DFT results

| formula | space group | system | functional | result | experiment |
|---|---|---|---|---|---|
| hawleyite (cadmium(II) sulfide) | - | - | DFT-LDA | V/N 24 A^3/atom | volume = 24.81 Å³/atom (diffraction) |
| zinc-blende GaSb | F-43m | - | r²SCAN, corrected for spin-orbit coupling | formation energy from the elements -0.2 eV/atom | formation enthalpy = -41.9 kJ/mol |
| In6S7 | P21/m | on the r2SCAN structure | B3LYP | calculated minimum direct band gap 1.24 eV | band gap = 0.93 eV (optical band-edge spectroscopy) |
| orthorhombic perovskite samarium scandate | - | - | vdW-DF3-opt2 | unit-cell edge length a 5.774 angstrom; b-axis lattice constant 7.947 angstrom; unit cell dimension c 5.507 angstrom | a = 5.759, b = 7.963, c = 5.528 Å (orthorhombic perovskite, Pnma setting, powder X-ray diffraction, on the paper's own axes) |